crystal	symmetry	case	functional	remark	result	observed
Ta3V3GaGe	R3	at 5 GPa	GGA-PBEsol	-	density of states within about 0.2 eV of the Fermi level 1.488 states/eV per atom	-
ordered PbSe0.5Te0.5	P4mm	+0.5% strain applied along the [001] axis	GGA-PBEsol	without LO-TO splitting	top optical phonon 100 cm⁻¹	-
Na2MgSiO4	C2221	on the lattice of Na2CdSiO4	r²SCAN	-	hole mass (harmonic mean over directions) 3.219 m_e	-
ZnO	P42/mnm	at 3 GPa	LDA	-	volume 11.6 Å³ per atom	ZnO (P63mc) at ambient pressure: volume = 11.90 Å³/atom (298 K, diffraction)
Zr2W3Ti3Si8	Pmm2	-	GGA-PBE	-	energy of formation -0.32 eV per atom	-
SbNbN2Cl2	R3m	-	optB88-vdW	doubtful: so small a gap may close between the k-points	calculated band gap 0.07 eV	-
Pd4C	Pm-3m	-	GGA-PBE	-	density 10.36 g/cm³; mean distance to the nearest neighbour 2.233 Å; lattice constant a 4.124 Å; mean distance from the Pd site to its first shell of neighbours 2.631 Å	-
VAl3O6	R3	-	PET-OMat-S (machine-learned potential)	-	elastic constant C44 105.5 GPa	-
Ho3Fe6Ni2Ga	P63/mmc	-	GGA-PBE	-	energy of formation -0.18 eV per atom	-
NbWSi4	C2/m	(001) in-plane biaxial strain of -1%	GGA-PBEsol	-	density of states within about 0.2 eV of the Fermi level 0.264 states/eV per atom; energy relative to the unstrained cell 4.043 meV/atom; mean in-plane stress, positive in tension -4.510 GPa	-
ordered Ga0.5Al0.5N	P3m1	(0001) in-plane biaxial strain of -3%	PET-MAD-S 1.6 (machine-learned potential)	-	energy relative to the unstrained cell 28.94 meV/atom; mean in-plane stress, positive in tension -14.95 GPa	-
InAl2PAs2	Imm2	-	GGA-PBE	-	static permittivity 12.7	-
Mg2Zn2S3Se	P3m1	-	GGA-PBEsol	-	energy of formation -1.06 eV per atom	-
LaFeO3	Pnma	(010) in-plane biaxial strain of +2.25%	GGA-PBEsol	-	longest distance from Fe to its first shell of neighbours 1.980 Å; strain normal to the (010) plane -1.655 %	-
ordered Sb2S1.5Te1.5	C2/m	-	optB86b-vdW	-	calculated band gap 0.00 eV	-
LaB2	I4/mmm	-	PBE+D3(BJ)	without LO-TO splitting	top optical phonon 1091 cm⁻¹	-